DFT results

When tetragonal LaAgOSe (space group P4/nmm) (-1% uniaxial deformation along [001]) is calculated with HSE06 (remark: without LO-TO splitting), the top zone-centre optical mode is 439 cm-1. We ran PBEsol+D3(BJ) on N (space group C2/c) (at 4 GPa) (remark: without LO-TO splitting) and found that its top zone-centre optical mode is 2443 cm-1. In the lab, N2 (Pa-3) at ambient pressure shows a highest zone-centre phonon of 2328 cm⁻¹ (Raman). When tetragonal KNa2CuO2 (space group I4mm) is calculated with PBEsol (remark: without LO-TO splitting), the top zone-centre optical mode is 624 cm-1. We ran PBEsol on In2AlAsSb2 (space group I-4m2) (+4.5% biaxial strain in the (001) plane) (remark: without LO-TO splitting) and found that its top zone-centre optical mode is 292 cm-1. We ran PET-OMAD-S (machine-learned potential) on rhombohedral Ta5W2 (space group R-3m) (remark: without LO-TO splitting) and found that its top zone-centre optical mode is 179 cm-1. When trigonal AgGaPH (space group P3m1) (with the lattice vectors of KGaPH) is calculated with r²SCAN (remark: without LO-TO splitting), the top zone-centre optical mode is 1565 cm-1. We ran MEAM (force field) on tetragonal FeMn4 (space group I4/m) (remark: not the ground state; without LO-TO splitting) and found that its top zone-centre optical mode is 206 cm-1. We ran r²SCAN on Ti2Se (space group P63/mmc) (on the lattice of Hf2Se) (remark: without LO-TO splitting) and found that its top zone-centre optical mode is 242 cm-1. We ran r²SCAN on orthorhombic InGa6As5Sb2 (space group Imm2) (at p = 3 GPa) (remark: without LO-TO splitting) and found that its top zone-centre optical mode is 278 cm-1. When monoclinic SnPtS2Te2 (space group P2/m) ([100] axis strained by -3.6%, remaining dimensions unchanged) is calculated with r2SCAN+D3(BJ) (remark: without LO-TO splitting), the top zone-centre optical mode is 314 cm-1. We ran MACE-MPA-0 (machine-learned potential) on orthorhombic YCoAl2 (space group Cmcm) (remark: without LO-TO splitting) and found that its top zone-centre optical mode is 317 cm-1. We ran PBEsol on B2 NiMn (space group Pm-3m) (+4.5% uniaxial strain along [001], other dimensions held) (remark: without LO-TO splitting) and found that its top zone-centre optical mode is 242 cm-1. When cubic HgTe (space group F-43m) is calculated with Stillinger-Weber (force field) (remark: without LO-TO splitting), the top zone-centre optical mode is 171 cm-1. In experiments on HgTe (zinc blende, F-43m), the highest zone-centre phonon is 116 cm⁻¹ (film, 1.5 K, resonant Raman scattering). We ran r²SCAN on monoclinic Li2PtO3 (space group C2/m) (at p = 10 GPa) (remark: without LO-TO splitting) and found that its top zone-centre optical mode is 641 cm-1. We ran HSE06+D3(BJ) on monoclinic Th3Se3H3IBr2 (space group Cm) (remark: without LO-TO splitting) and found that its top zone-centre optical mode is 1180 cm-1. We ran r²SCAN on Pt2SSe (space group P-4m2) (-3% uniaxial strain along [110], other dimensions held) (remark: without LO-TO splitting) and found that its top zone-centre optical mode is 444 cm-1. We ran PBEsol on tetragonal SrNi2B2N (space group I4/mmm) (remark: without LO-TO splitting) and found that its top zone-centre optical mode is 1194 cm-1. We ran r²SCAN on monoclinic MgPb2SnSe4 (space group C2/m) (at p = 2 GPa) (remark: without LO-TO splitting) and found that its top zone-centre optical mode is 206 cm-1. We ran WC on delafossite AgInO2 (-3% uniaxial deformation along [11-20]) (remark: without LO-TO splitting) and found that its top zone-centre optical mode is 603 cm-1. Experiment gives unstrained AgInO2 (3-layer polytype, R-3m) a highest zone-centre phonon of 614 cm⁻¹ (powder, Raman). We ran PBEsol on hexagonal SrMg5 (space group P6/mmm) (remark: without LO-TO splitting) and found that its top zone-centre optical mode is 239 cm-1. When trigonal MgAs2O6 (space group P-31m) (-2.4% uniaxial deformation along [11-20]) is calculated with SevenNet-l3i5 (machine-learned potential) (remark: without LO-TO splitting), the top zone-centre optical mode is 709 cm-1. We ran r2SCAN+D3(BJ) on monoclinic RbNaZnO2 (space group C2/c) (remark: without LO-TO splitting) and found that its top zone-centre optical mode is 541 cm-1. We ran PET-OMat-S (machine-learned potential) on orthorhombic CuSbTe (space group Pmn21) (remark: without LO-TO splitting) and found that its top zone-centre optical mode is 177 cm-1. When rhombohedral BaTiO3 (space group R-3) (with the lattice vectors of BaZrO3) is calculated with r2SCAN+D3(BJ)-ATM (remark: without LO-TO splitting), the top zone-centre optical mode is 664 cm-1. In experiments on unstrained BaTiO3 (P4mm), the highest zone-centre phonon is 515 cm⁻¹ (single crystal, Raman). When Ba4Zr3PbO12 (space group Im-3m) is calculated with HSE06 (remark: without LO-TO splitting), the top zone-centre optical mode is 771 cm-1. We ran PBEsol on cubic BeS2 (space group Pa-3) (remark: without LO-TO splitting) and found that its top zone-centre optical mode is 500 cm-1. We ran PBEsol on hexagonal Zr5Zn (space group P-62m) (remark: without LO-TO splitting) and found that its top zone-centre optical mode is 190 cm-1. We ran PBEsol on rhombohedral ordered Mg0.4Cd0.6S (space group R3m) (at p = 0.5 GPa) (remark: without LO-TO splitting) and found that its top zone-centre optical mode is 387 cm-1. We ran r²SCAN on monoclinic BaSnS2 (space group P21/m) (remark: without LO-TO splitting) and found that its top zone-centre optical mode is 243 cm-1. When cubic TiCu2Ga (space group F-43m) is calculated with PBEsol (remark: without LO-TO splitting), the top zone-centre optical mode is 280 cm-1. We ran SevenNet-l3i5 (machine-learned potential) on YW2Si2C (space group P4/mmm) (remark: without LO-TO splitting) and found that its top zone-centre optical mode is 620 cm-1. We ran PBEsol on orthorhombic MoPtNi2 (space group Pmm2) (remark: without LO-TO splitting) and found that its top zone-centre optical mode is 263 cm-1.